DFT results

compound; space group; case; functional; remark; result; observed
NdCrOSeS; C2/m; -; DFT-r2SCAN; "4f moments left out; the magnetic order is undecided"; "largest atomic moment 2.81 μB; magnetisation 0.40 T; lead of parallel spins over the best other order 0.0 meV per magnetic atom"; -
rhombohedral Li3Zr4Ni4In3Pb; R3m; temperature: 300, bands: hse06, carriers: electrons, doping: 19; AMSET without the carriers' screening of phonons (r2SCAN's bands fitted to HSE06's, with spin-orbit coupling); -; "Seebeck coefficient with 10¹⁹ electrons per cm³ at 300 K by AMSET -353 μV/K; peak power factor with electrons at 300 K by AMSET 49.5 μW/(cm K²); peak power factor with electrons at 300 K by AMSET along the best axis 49.7 μW/(cm K²); ratio of the best axis's peak power factor with electrons at 300 K by AMSET to the worst axis's at that doping 1.0; peak figure of merit with electrons at 300 K for an assumed lattice 0.70"; -
BaTlP; Pnma; -; DFT-r2SCAN; -; energy of formation -0.80 eV per atom; -
trigonal CuZnSe2; P3m1; -; DFT-r2SCAN; -; energy of formation -0.51 eV per atom; -
triclinic Y4Si3H4Br4F10(1-10); P-1; -; DFT-r2SCAN; -; surface energy 0.53 J/m²; -
MnCu3; Pm-3m; -; DFT-r2SCAN; -; "share of the positive part of the expansion at 300 K that modes with a negative Grüneisen parameter cancel, by r2SCAN 0.00 %; mean linear thermal expansion at 300 K in the full quasi-harmonic approximation by r2SCAN 17.4 10⁻⁶/K; thermal stress on silicon for each kelvin (from the expansion by r2SCAN) 2.78 MPa/K"; -
thiospinel CoRh2S4; -; -; HSE06, on the structure from r2SCAN+rVV10, of the electrons alone, at long wavelengths; -; "refractive index in HSE06 3.549; birefringence in HSE06 0.000"; -
Fe3Co2Ir3; P4mm; -; DFT-r2SCAN; -; bulk modulus 234 GPa; -
Cs2Rb2K2O; I41/acd; wavelength: 633, thickness: 10; DFT-r2SCAN; -; "contrast of the reflectance between polarisations at 633 nm 27 points; mean absorption of a small sphere in water from 400 to 700 nm 15.6 μm² per μm³; mean absorption of a small sphere in water from 700 to 1350 nm 62.1 μm² per μm³; mean ε2 of the transitions between bands from 800 to 2500 nm 6.1"; -
Hf2CN; P4/mmm; -; DFT-r2SCAN; -; "phonon-limited resistivity at 300 K along the best direction in r2SCAN 11.00 μΩ cm; ratio of the highest to the lowest resistivity by direction in r2SCAN 1.17; phonon-limited resistivity at 77 K by Ziman's formula in r2SCAN 1.29 μΩ cm; rise of the phonon-limited resistivity with temperature at 300 K in r2SCAN 0.451 % per K; Drude lifetime of the electrons at 300 K in r2SCAN 9.2 fs; plasma energy in r2SCAN 6.59 eV"; -
tetragonal LaPr4Ga; P4/mmm; -; DFT-r2SCAN; 4f moments left out; net moment 0.00 μB per atom; -
cubic NbOsSb(331); F-43m; -; DFT-r2SCAN; may be polar; surface energy 2.15 J/m²; -
monoclinic ordered Sn0.5Ge0.5O2; P2/c; -; DFT-HSE06; -; calculated band gap 3.53 eV; -
rhombohedral Sr4Ga8Ge15(10-14); R3; -; r2SCAN+rVV10; perhaps lowered by a distortion; surface energy 0.95 J/m²; -
rhombohedral Mn3Co4As4; R3m; -; DFT-r2SCAN; -; volume 15.1 Å³ per atom; -
orthorhombic CH2BN; Pmm2; -; DFT-r2SCAN; -; electronic permittivity by r2SCAN 3.22; -
B4 magnesium oxide; -; -; r2SCAN0; -; "calculated least direct gap 6.41 eV; density 2.89 g/cm³; energy above competing phases 128 meV/atom"; "MgO (Fm-3m): band gap = 7.8 eV; MgO (magnesia, Fm-3m): density = 3.58 g/cm³"
orthorhombic CoPN2(101); Fdd2; -; DFT-r2SCAN; may be polar; surface energy 0.72 J/m²; -
tetragonal NaCu2Ga8; I4/mmm; -; DFT-r2SCAN; -; "density 6.14 g/cm³; energy above competing phases 10 meV/atom; cohesive energy 3.00 eV/atom; states at Fermi level 0.25 per eV per atom"; -
orthorhombic GaTeBr; Pnnm; -; HSE06+D3; -; energy of formation -0.65 eV per atom; -
hexagonal sodium cobalt oxide; P63mc; -; r2SCAN+U; -; "lattice thermal conductivity along a at 300 K by the Boltzmann equation in r2SCAN+U 48.58 W/(m K); lattice thermal conductivity along b at 300 K by the Boltzmann equation in r2SCAN+U 48.58 W/(m K); lattice thermal conductivity along c at 300 K by the Boltzmann equation in r2SCAN+U 10.70 W/(m K); lattice thermal conductivity in its best direction at 300 K by the Boltzmann equation in r2SCAN+U 48.58 W/(m K); free path beyond which half of the heat is carried at 300 K by the Boltzmann equation in r2SCAN+U 34.5 nm; mean lattice thermal conductivity with one isotope of each element at 300 K by the Boltzmann equation in r2SCAN+U 35.99 W/(m K)"; NaCoO2 (R-3m): thermal conductivity = 37 W/(m K) (in the basal plane, 300 K)
monoclinic Ca3MgB8O16; Pc; -; DFT-r2SCAN; -; "density 2.88 g/cm³; energy above competing phases 19 meV/atom; cohesive energy 6.52 eV/atom"; -
cubic ordered Mg0.75Hg0.25S; P-43m; -; PBEsol, with the gap widened to HSE06's; -; "electronic permittivity with the gap widened to HSE06's 4.5; static permittivity with the gap widened to HSE06's 8.3"; -
monoclinic Sc6N5; C2/m; -; DFT-r2SCAN; -; bulk modulus 175 GPa; -
monoclinic CaGdTiMoO6; P21; -; r2SCAN+U; -; calculated band gap 0.98 eV; -
hexagonal CsKAs; P63/mmc; -; DFT-r2SCAN; -; electronic permittivity by r2SCAN 6.46; -
monoclinic GeSb3O6(011); P21; -; DFT-r2SCAN; -; surface energy 0.23 J/m²; -
triclinic Bi2Sb2C3H6Te5Cl2; P1; -; HSE06 with spin-orbit coupling; -; share of Rashba's pattern in the valence edge's spins in HSE06 99 %; -
orthorhombic EuTa2O6; Pnma; temperature: 300; DFT-HSE06; -; "share of the heat-carrying phonons' scattering that is by four-phonon collisions at 300 K by the Boltzmann equation in HSE06 5.5 %; free path beyond which half of the heat is carried at 300 K by the Boltzmann equation in HSE06 13.9 nm"; -
orthorhombic TlLaSiO4; P212121; temperature: 300; DFT-r2SCAN; -; "lattice thermal conductivity in r2SCAN at 300 K in the best direction 1.59 W/(m K); mean lattice thermal conductivity with one isotope of each element at 300 K by the Boltzmann equation in r2SCAN 1.58 W/(m K); share of the heat-carrying phonons' scattering that is by four-phonon collisions at 300 K by the Boltzmann equation in r2SCAN 7.3 %; free path beyond which half of the heat is carried at 300 K by the Boltzmann equation in r2SCAN 18.5 nm; lattice thermal conductivity along a at 300 K by the Boltzmann equation in r2SCAN 1.52 W/(m K); lattice thermal conductivity along b at 300 K by the Boltzmann equation in r2SCAN 1.59 W/(m K)"; -
monoclinic LiCuO2; C2/m; -; r2SCAN+U+rVV10; -; bulk modulus 97 GPa; -
tetragonal Mo5IrB4(121); P4/m; -; DFT-r2SCAN; -; surface energy 2.65 J/m²; -